Crystal & Symmetry & Functional & Theoretical band gap [eV] & measured \\
\hline
Ca1 Cd3 O4 & Cmmm, No. 65 & HSE06 & 1.59 & - \\
Ru1 Se1 Te1 & P2$_{1}$3, No. 198 & an optimally tuned hybrid with spin-orbit coupling & 0.65 & - \\
Ga1 Li1 S2 & Pna2$_{1}$, No. 33 & HSE06 & 4.30 & optical gap = 4.02 eV (at 80 K, from a Tauc plot of absorption, on a single crystal) \\
Ge1 In4 Se4 & Pa-3, No. 205 & HSE06 & 1.47 & - \\
SiS & Cmc21 & HSE06 & 0.97 & - \\
MgScAlO4 & R3m & HSE06 & 6.11 & - \\
β-Si3N4 & P63/m & HSE06 & 5.79 & Si3N4 (amorphous): band gap = 5.0 eV (stoichiometric) \\
Ac5 O12 Rh2 & C2/m, No. 12 & HSE06 & 0.62 & - \\
chalcopyrite AgAlS2 & I-42d & HSE06 & 3.19 & band gap = 3.13 eV (single crystal, room-temperature gap) \\
Cl1 Li3 O1 & Pm-3m, No. 221 & DD-RSH-CAM & 8.56 & - \\
Ag1 I6 K2 Rh1 & P-3m1, No. 164 & HSE06 & 1.68 & - \\
Zr23S32 & P1 & r2SCAN & 0.00 & - \\
Ga2 Mg2 S5 & P-3m1, No. 164 & HSE06 & 2.29 & - \\
Ca1 O3 Sn1 & Pnma, No. 62 & r2SCANh & 4.18 & band gap = 4.4 eV (orthorhombic perovskite) \\
Bi4 O4 Se3 & Cm, No. 8 & HSE06+D3 & 1.31 & - \\
BaTe3O7 & P21/c & HSE06 & 4.42 & - \\